Simulation summary

## Cu (Fm-3m)
MACE-MPA-0 (machine-learned potential) results
mean atomic volume: 12.1 Å³/atom
experiment: volume = 11.81 Å³/atom (diffraction)

## In4Al2Te3Se3, two-dimensional structure
DFT-r2SCAN results
alloy formation energy referenced to the corresponding In2TeSe and Al2TeSe sheets: 2.605 meV/atom

## Al4Te2SeS (Pm), As incorporated on the S sublattice (As_S), 1 in 4
HSE06@PBE results
calculated largest gap near EF: 1.284 eV
calculated gap between the highest occupied and lowest unoccupied levels: 0.531 eV
total spin moment per cell: 0.999 μB
maximum site-projected spin moment: 0.211 μB

## GaInSc2O6 (R3), neutral In monovacancy (V_In), 40-atom cell
DFT-PBEsol results
total spin moment per cell: 2.997 μB
maximum site-projected spin moment: 0.394 μB

## CoIn2Na3O6 (C2/m)
DFT-HSE06 results
calculated Eg^dir: 4.297 eV

## TiGeSi (Fdd2)
DFT-r2SCAN results
formation energy per atom: -0.44 eV atom⁻¹

## CSi3 (P3m1), (11-20) surface, 8.5 Å film
DFT (LDA) results
DOS within ~0.2 eV of EF: 0.156 states/eV per atom

## MgTiO3, sheet
DFT-r2SCAN results
EA: 1.43 eV

## V3TiO8 (P2/m)
DFT-PBEsol results
mean interatomic distance between vanadium and its 6 nearest neighbouring atoms: 1.916 Å

## Si3C2Ge (Imm2), (100) surface plane, 4.9 Å film
DFT-PBE results
work function: 5.14 eV

## CdTiH3F3 (Pmmm), O substituting for F (1-fold site), 16.7% O
PW91 results
remark: doubtful
DOS within ~0.4 eV of EF: 0.072 states/eV per atom

## NbTaV2O8 (C222)
DFT-PBEsol results
net spin moment: 0.31 μB per atom